Simulation summary

Li5V2O6 (Cc)
functional: PBE+U
largest atomic spin magnetic moment: 1.860 μ_B

V2Se3Te, atomically thin sheet, strained -1.2% along both in-plane axes
functional: DFT (PBEsol)
largest atomic spin magnetic moment: 0.890 μ_B
strain energy per atom: 3.287 meV/atom
average in-plane stress σ_2D (+ tensile, − compressive): -1.317 N/m

Cr2Fe6P3 (Pmmn)
functional: DFT (PBE)
largest atomic spin magnetic moment: 2.060 μ_B

MnBi2Te4 (R-3m)
functional: r2SCAN meta-GGA
largest atomic spin magnetic moment: 4.345 μ_B
observed: ordered moment = 4.04 μB (for Mn, 10 K, neutron powder diffraction)

RbVF3 (P63/mmc)
functional: DFT (PBEsol)
remark: doubtful: it relaxed to a cell whose proportions differ from the given one's by over 8%
largest atomic spin magnetic moment: 2.179 μ_B

Ba2CoAlO5 (Imma)
functional: r2SCAN meta-GGA
largest atomic spin magnetic moment: 2.700 μ_B

BaCr2F10 (Fmm2)
functional: PBE+U
largest atomic spin magnetic moment: 2.020 μ_B

Li5CrNi4O10 (R-3m)
functional: PBE+U
largest atomic spin magnetic moment: 2.930 μ_B

LiSr5V4O15 (R-3m)
functional: r2SCAN meta-GGA
largest atomic spin magnetic moment: 0.510 μ_B

CrCl3, sheet, on the lattice of CrBr3
functional: PW91
largest atomic spin magnetic moment: 2.770 μ_B

iron monotelluride (FeTe) (Cmcm), using the VTe cell parameters
functional: HSE06 hybrid DFT
largest atomic spin magnetic moment: 3.393 μ_B
observed: unstrained FeTe (P4/nmm): ordered moment = 2 μB (for Fe, approximate value, slight excess Fe, neutron diffraction)

copper(I) chromite (CuCrO2) (C2/m), using the PdCrO2 cell parameters
functional: DFT (PBE)
largest atomic spin magnetic moment: 2.705 μ_B
observed: unstrained CuCrO2 (R-3m): ordered moment = 2.8 μB (single crystal, for Cr, 5 K, neutron diffraction)

NaCrSe2 (R-3m), (0001) in-plane biaxial strain of +3%, no out-of-plane cell relaxation
functional: r2SCAN meta-GGA
largest atomic spin magnetic moment: 3.237 μ_B
mean in-plane normal stress in the tension-positive convention: 3.887 GPa
observed: unstrained NaCrSe2 (R-3m): ordered moment = 2.3 μB (for Cr, neutron diffraction)

Na6Li2CrO6 (R-3)
functional: PBE+U
largest atomic spin magnetic moment: 2.210 μ_B

Hg2CrO4 (I4/mmm)
functional: DFT (PBE)
remark: doubtful
largest atomic spin magnetic moment: 0.845 μ_B

Rb2Mn3HfF12 (R-3m)
functional: r2SCAN meta-GGA
largest atomic spin magnetic moment: 4.620 μ_B

GdY2Zn4Sn4 (Immm)
functional: PBE+U
largest atomic spin magnetic moment: 6.960 μ_B

MnP-type iron(III) phosphide (Pnma), (001) in-plane biaxial strain of -1.5%
functional: DFT (PBE)
largest atomic spin magnetic moment: 0.627 μ_B
mean in-plane normal stress in the tension-positive convention: -6.152 GPa
observed: unstrained FeP (MnP-type orthorhombic, helimagnetic, Pnma): ordered moment = 0.46 μB (for Fe, neutron diffraction)

MnHg2F6 (P42/mnm)
functional: r2SCAN meta-GGA
largest atomic spin magnetic moment: 4.580 μ_B

C15 TaCo2
functional: r2SCAN meta-GGA
largest atomic spin magnetic moment: 1.443 μ_B

neodymium oxide bromide (NdOBr) (P4/nmm)
functional: r2SCAN meta-GGA
remark: not the ground state
largest atomic spin magnetic moment: 2.707 μ_B

Rb2KFeF6 (Fm-3m)
functional: DFT (PBE)
largest atomic spin magnetic moment: 4.180 μ_B

AlBiFe2O6 (R3), +1.5% strain applied along the [0001] axis
functional: DFT (PBE)
largest atomic spin magnetic moment: 3.662 μ_B
directionally averaged hole effective mass (harmonic mean): 1.718 mₑ

MgNiCl4, atomically thin sheet
functional: HSE06 hybrid DFT
largest atomic spin magnetic moment: 1.671 μ_B

vanadium dichloride (VCl2) (C2/m)
functional: PBE+rVV10L
largest atomic spin magnetic moment: 2.458 μ_B

Ba2HfMnO6 (P4/mmm)
functional: rSCAN
remark: not the ground state
largest atomic spin magnetic moment: 2.950 μ_B

CsFe2F7 (I4/mcm)
functional: PBE+U
largest atomic spin magnetic moment: 4.410 μ_B

rutile-type cobalt difluoride
functional: DFT (PBE)
remark: not the ground state
largest atomic spin magnetic moment: 2.746 μ_B
observed: ordered moment = 2.57 μB (rutile, powder, for Co, neutron diffraction)

Zr3VO8 (Pm-3m), under an applied pressure of 8 GPa
functional: HSE06 hybrid DFT
largest atomic spin magnetic moment: 0.990 μ_B

Li2CoCl4 (Cmmm), +1.5% uniaxial strain along [010], other dimensions held
functional: LDA (VWN)+U
largest atomic spin magnetic moment: 2.640 μ_B
observed: unstrained Li2CoCl4 (Cmmm): ordered moment = 2.1 μB (for Co, 1.5 K, zero-field neutron powder diffraction)

Hf2TiCr2Ge3 (Cmcm)
functional: DFT (PBE)
largest atomic spin magnetic moment: 1.450 μ_B

Cs3Ni2O4 (F222)
functional: r2SCAN meta-GGA
largest atomic spin magnetic moment: 1.690 μ_B